Calculated properties

Al4NAs2P [P3m1] / r2SCAN meta-GGA (remark: doubtful: the gap is so narrow that the bands may be inverted) / hole mass (harmonic mean over directions) 0.351 m_e
Mg2GeO4 (magnesium orthogermanate) [I-42m, no. 121] / HSE06 hybrid DFT (remark: without LO-TO splitting) / top optical phonon 775 cm⁻¹ [expt.: Mg2GeO4 (Fd-3m): highest zone-centre phonon 777 cm⁻¹ (powder, Raman)]